| Formula | Space group | System | experimental value | Functional | Remark | Result |
|---|---|---|---|---|---|---|
| 211 MAX phase Zr₂AlC | - | - | - | DFT-LDA | - | computed electronic band gap 0.00 eV |
| Nb2SnS6 | P-3m1 | - | - | LAK | doubtful: it includes the strain energy of another functional's geometry | E_form -0.92 eV/atom |
| SnGe3 | R3m | +1% biaxial strain in the (0001) plane | - | r²SCAN | - | cell length a 4.222 Å; lattice parameter c 20.42 Å; mass density 5.317 g/cc; mean nearest-neighbor separation 2.520 Å; smallest first-neighbour distance of germanium 2.459 Å; maximum distance from Ge to its first-shell neighbors 2.657 Å |
| ordered MgBr₀.₅I₁.₅ | Pm | +3% uniaxial strain along [010], other dimensions held | - | MACE-MPA-0+D3(BJ) (machine-learned potential) | - | strain energy per atom 4.413 meV atom⁻¹; tension-positive uniaxial stress 1.388 GPa |
| KDyTe₂ | R-3m | - | - | HSE | doubtful: the run may have ended in a false, metastable or unconverged electronic or spin state | computed electronic band gap 0.00 eV |
| Zr2RhGe | P21/m | - | - | r²SCAN | - | mass density 7.859 g/cc; mean nearest-neighbor separation 2.684 Å; cell length a 5.491 Å; lattice constant b 3.984 Å; lattice parameter c 7.386 Å; conventional-cell β 110.6 ° |
| Co₂GaGe | Fm-3m | +3% biaxial strain in the (001) plane | - | TM | - | DOS near EF (about ±0.2 eV) 0.379 states/eV per atom; average vF 5.102 10⁵ m/s; spin polarisation of the electronic states near the Fermi level 32.50 %; largest local magnetic moment (spin contribution) 0.718 μ_B; strain energy per atom 17.95 meV atom⁻¹; avg. in-plane stress (+ = tension) 7.862 GPa |
| Fr₂CuF₅ | P4/mmm | - | - | HSE | - | C44 13.27 GPa; largest local magnetic moment (spin contribution) 1.309 μ_B; polycrystalline Poisson's ratio ν (Hill average) 0.265; polycrystalline longitudinal sound velocity 2.757 km s⁻¹; polycrystalline transverse sound velocity 1.559 km s⁻¹; θD from elastic constants 181.4 K |
| Hf₃S₂Se₃Te | Cm | - | - | GW (G0W0@r²SCAN) | - | computed electronic band gap 0.78 eV |
| VBrCl | P3m1 | - | - | HSE06+D3(BJ) | not the ground state | directional harmonic mean hole mass ⟨1/mh*⟩⁻¹ 2.685 m_e; GH 16.89 GPa; Hill Young's modulus EH 42.58 GPa; C11 81.85 GPa; C12 20.82 GPa; C13 13.69 GPa |
| ordered Sr₀.₅Ca₀.₅O₂ | C2 | - | - | WC | - | electron effective mass m* 1.15 m_e |
| PdAgNiSn₂ | P3m1 | - | - | rMS-RPBEl | - | DOS near EF (about ±0.2 eV) 0.336 states/eV per atom |
| Ge₃S₄Se₂ | P3m1 | - | - | DFT-LDA | - | DOS near EF (about ±0.2 eV) 0.155 states/eV per atom |
| Heusler NbRu₂Al | - | +0.5% uniaxial strain along [111] | unstrained NbRu2Al (Fm-3m): volume = 14.43 Å³/atom (diffraction) | GGA-PBEsol | - | atomic volume 14.4 Å³ per atom |
| Ru₂Pt₃ | R-3m | - | - | optB86b-vdW | doubtful: it includes the strain energy of another functional's geometry | E_form -0.01 eV/atom |
| Ag₃Al₅ | P2/m | - | - | GGA-PBEsol | - | θD from elastic constants 338.5 K |
| PbCd₂Te₃ | Pmn2₁ | - | - | SCAN+rVV10 | doubtful: it includes the strain energy of another functional's geometry | E_form -0.34 eV/atom |
| HfTiZrSn | P4mm | - | - | HSE | - | computed electronic band gap 0.00 eV |
| MgZrN₂ | I4₁/amd | -3% biaxial strain in the (001) plane | - | PBEsol on HSE06 bands+SOC | - | electron mobility averaged over all directions at 300 K 386.3 cm²/Vs; 300 K electron mobility averaged within the strain plane 529.3 cm²/Vs; out-of-plane electron mobility at 300 K under in-plane strain 100.1 cm²/Vs; one-third of the trace of the hole mobility tensor at 300 K 133.0 cm²/Vs; average hole mobility in the strained plane at 300 K 177.1 cm²/Vs; μh,⊥ (⊥ to strained plane, T = 300 K) 44.74 cm²/Vs |
| ordered Mg₀.₅Cd₁.₅Rh₂Ge | Cm | - | - | r²SCAN | - | mass density 8.755 g/cc; mean nearest-neighbor separation 2.553 Å; cell length a 9.032 Å; lattice constant b 5.670 Å; lattice parameter c 7.460 Å; conventional-cell β 114.2 ° |
| zinc-blende CdSe | F-43m | +1.2% biaxial strain in the (110) plane | - | GGA-PBEsol | - | strain energy per atom 1.919 meV atom⁻¹; avg. in-plane stress (+ = tension) 0.927 GPa |
| Ca2CdSe3 | Immm | - | - | HSE | - | computed electronic band gap 1.15 eV |
| Al₄Sn | I4/m | - | - | HSE | - | computed electronic band gap 0.00 eV |
| KRhO2 | P-3m1 | - | - | MACE-MPA-0 (machine-learned potential) | - | bulk modulus B 100 GPa |
| NbTaS3Te | P3m1 | - | - | r²SCAN+D3(BJ) | without LO-TO splitting | maximum zone-center phonon frequency (no LO-TO splitting) 383 cm⁻¹ |
| Ti₂W | I4/mmm | -1.5% biaxial strain in the (001) plane | - | r²SCAN | - | DOS near EF (about ±0.2 eV) 1.533 states/eV per atom; average vF 2.934 10⁵ m/s; strain energy per atom 5.123 meV atom⁻¹; avg. in-plane stress (+ = tension) -3.471 GPa |
| ordered Mn₃In₀.₅Ga₀.₅C | Fm-3m | - | - | PET-OMat-S (machine-learned potential) | - | polycrystalline transverse sound velocity 2.961 km s⁻¹; θD from elastic constants 434.4 K |
| Ti₂CO | R3m | - | - | GGA-PBEsol | - | E_form -1.84 eV/atom |
| Ni₅Al₃ | Cmmm | +3% biaxial strain in the (010) plane | - | HSE12s | - | atomic volume 11.5 Å³ per atom |
| Ba2SrNa | Cmmm | - | - | GGA-PBEsol | doubtful: it relaxed to a cell whose proportions differ from the given one's by over 8% | E_form 0.02 eV/atom |
| NbWSe4 | Cm | - | - | DFT-LDA | - | atomic volume 20.2 Å³ per atom |
| Nb₃AlC₂ | P6₃/mmc | - | - | PET-OMat-S (machine-learned potential) | - | atomic volume 13.7 Å³ per atom |